{"formula": "Sr2PAt", "sg": "R-3m", "xc": "r²SCAN", "mean atomic volume [Å³ per atom]": 36.0}
{"formula": "Ni2Al3", "sg": "Immm", "xc": "HSE", "remark": "doubtful: it relaxed to a cell whose proportions differ from the given one's by over 8%", "DOS within ~0.2 eV of EF [states/eV per atom]": 0.278}
{"formula": "Cs2TlVSe4", "sg": "I-42m", "case": "-2.25% uniaxial strain along [110], other dimensions held", "xc": "HSE", "remark": "without LO-TO splitting", "highest-frequency Γ mode without LO–TO splitting [cm^-1]": 388}
{"formula": "chalcopyrite GaCuSe2", "sg": "I-42d", "xc": "HSE", "mean atomic volume [Å³ per atom]": 22.2, "measured": "volume 21.76 Å³/atom (293 K, diffraction)"}
{"formula": "SrSc2ZrO6", "sg": "P-3m1", "xc": "GGA-PBEsol", "electron band mass [m_e]": 1.08}
{"formula": "Y2Sc2AlN5", "sg": "R-3m", "xc": "PET-OMat-S (machine-learned potential)", "lowest zone-centre optic mode frequency (negative when imaginary) [cm^-1]": 86.39}
{"formula": "Bi2AgK2Rb3", "sg": "R-3m", "xc": "PET-OMAD-S+D3(BJ) (machine-learned potential)", "elastic tensor component C44 [GPa]": 4.03, "highest zone-center phonon frequency of the computed cell [cm^-1]": 177.8, "isotropic Poisson ratio (VRH)": 0.299, "isotropic aggregate VP [km/s]": 2.352, "aggregate shear-wave velocity VS [km/s]": 1.259, "ΘD (elastic) [K]": 126.1}
{"formula": "In2Ru2LaC", "sg": "P4/mmm", "xc": "GGA-PBEsol", "elastic tensor component C33 [GPa]": 176.5, "elastic tensor component C44 [GPa]": 82.03, "isotropic Poisson ratio (VRH)": 0.252, "isotropic aggregate VP [km/s]": 5.329, "aggregate shear-wave velocity VS [km/s]": 3.071, "ΘD (elastic) [K]": 388.1}
{"formula": "K2PbSe2O8", "sg": "R-3m", "xc": "GGA-PBEsol", "remark": "without LO-TO splitting", "highest-frequency Γ mode without LO–TO splitting [cm^-1]": 876}
{"formula": "ordered TiTa0.5Nb0.5Cu4", "sg": "C2/m", "xc": "PET-OMat-S (machine-learned potential)", "shear modulus (VRH average) [GPa]": 69.49, "VRH Young's modulus [GPa]": 181.1, "highest zone-center phonon frequency of the computed cell [cm^-1]": 295.2, "mixing enthalpy with respect to Immm TiNbCu4 and Immm TiTaCu4 [meV per atom]": -0.004, "isotropic Poisson ratio (VRH)": 0.303, "isotropic aggregate VP [km/s]": 5.239}
{"formula": "AlSe", "sg": "R-3m", "xc": "GAM", "calculated VBM–CBM gap [eV]": 1.61}
{"formula": "As4SiS8", "sg": "F-43m", "xc": "r²SCAN", "remark": "without LO-TO splitting", "highest-frequency Γ mode without LO–TO splitting [cm^-1]": 470}
{"formula": "B19 TiAu", "sg": "Pmma", "case": "+1.5% biaxial strain in the (001) plane", "xc": "rVV10", "DOS within ~0.2 eV of EF [states/eV per atom]": 0.968, "average band velocity magnitude at EF [10⁵ m/s]": 2.877, "spin polarization near the Fermi level [%]": 20.70, "maximum site-projected spin moment [Bohr magnetons]": 0.698, "elastic strain energy [meV per atom]": 3.988, "average in-plane normal stress (+ tensile, − compressive) [GPa]": 2.553, "measured": "TiAu (Pmma): ordered moment 0.15 μB (for Ti, at 2 K, by neutron diffraction, on a polycrystal)"}
{"formula": "Cu3MoTi4", "sg": "P4/mmm", "xc": "OFR2", "calculated VBM–CBM gap [eV]": 0.00}
{"formula": "HfAl2ZnO6", "sg": "R3", "xc": "RPA@r2SCAN", "formation energy per atom [eV/atom]": -3.09}
{"formula": "CoNiTe2O2", "sg": "P4mm", "case": "-1.2% biaxial strain in the (001) plane", "xc": "TASK", "net magnetic moment μ [μB per atom]": 0.52}
{"formula": "ordered In0.4Al0.6P0.4Sb0.6", "sg": "R3m", "xc": "r²SCAN", "lowest zone-centre optic mode frequency (negative when imaginary) [cm^-1]": 33.58}
{"formula": "RhV", "sg": "P4/mmm", "xc": "r²SCAN", "DOS within ~0.2 eV of EF [states/eV per atom]": 1.040, "average band velocity magnitude at EF [10⁵ m/s]": 4.538}
{"formula": "hexagonal beta-CuCNS", "case": "+0.5% (10-10) biaxial strain", "xc": "r²SCAN", "total (electronic + ionic) dielectric constant": 5.3}
{"formula": "FePdOTe", "sg": "P4/nmm", "xc": "PBEsol+DMFT", "maximum long-time d-shell magnetic moment in the paramagnetic phase [Bohr magnetons]": 3.105, "largest instantaneous d-shell magnetic moment [Bohr magnetons]": 3.248}
{"formula": "BaY2O4", "sg": "Fd-3m", "xc": "GGA-PBEsol", "total (electronic + ionic) dielectric constant": 15.5}
{"formula": "Mg2HgPb", "sg": "Fm-3m", "xc": "BLYP", "lowest zone-centre optic mode frequency (negative when imaginary) [cm^-1]": 43.62}
{"formula": "Pt6NbTi", "sg": "P4/mmm", "xc": "OFR2", "DOS within ~0.2 eV of EF [states/eV per atom]": 1.048}
{"formula": "Cu4PtLa", "sg": "F-43m", "xc": "vdW-DF3-opt1", "DOS within ~0.2 eV of EF [states/eV per atom]": 0.534}
{"formula": "CsLi2As", "sg": "R-3m", "xc": "MACE-MPA-0 (machine-learned potential)", "mean atomic volume [Å³ per atom]": 28.1}
{"formula": "RhKSe2", "sg": "P-3m1", "xc": "HSE", "electron band mass [m_e]": 0.35}
{"formula": "CuAuV2", "sg": "P4/mmm", "xc": "MACE-MPA-0 (machine-learned potential)", "remark": "without LO-TO splitting", "highest-frequency Γ mode without LO–TO splitting [cm^-1]": 219}
{"formula": "W3TaTi2", "sg": "P3m1", "xc": "MACE-MPA-0 (machine-learned potential)", "lowest zone-centre optic mode frequency (negative when imaginary) [cm^-1]": 120.2}
{"formula": "AlB2N3", "sg": "I-4m2", "case": "-0.5% (001) biaxial strain", "xc": "GGA-PBEsol", "elastic strain energy [meV per atom]": 0.774, "average in-plane normal stress (+ tensile, − compressive) [GPa]": -3.131}
{"formula": "Mo5Hf", "sg": "P4/mmm", "xc": "GGA-PBEsol", "elastic tensor component C33 [GPa]": 383.1, "elastic tensor component C44 [GPa]": 90.34, "isotropic Poisson ratio (VRH)": 0.305, "isotropic aggregate VP [km/s]": 5.780, "aggregate shear-wave velocity VS [km/s]": 3.061, "ΘD (elastic) [K]": 403.6}
{"formula": "Zn3BeTe4", "sg": "P-4m2", "case": "+2.4% (100) biaxial strain", "xc": "r²SCAN", "c-axis lattice parameter [Å]": 12.34, "calculated density [g/cm^3]": 5.311, "avg. NN distance rNN [Å]": 2.604, "smallest first-neighbour distance of tellurium [Å]": 2.510, "longest Te bond length in the first coordination shell [Å]": 2.681, "lattice strain perpendicular to the (100) planes [%]": -1.370}
{"formula": "Mo4WNb", "sg": "P3m1", "xc": "GGA-PBEsol", "DOS within ~0.2 eV of EF [states/eV per atom]": 0.488, "shear modulus (VRH average) [GPa]": 123.4, "VRH Young's modulus [GPa]": 321.4, "elastic tensor component C11 [GPa]": 428.0, "elastic tensor component C12 [GPa]": 180.5, "elastic tensor component C13 [GPa]": 203.7}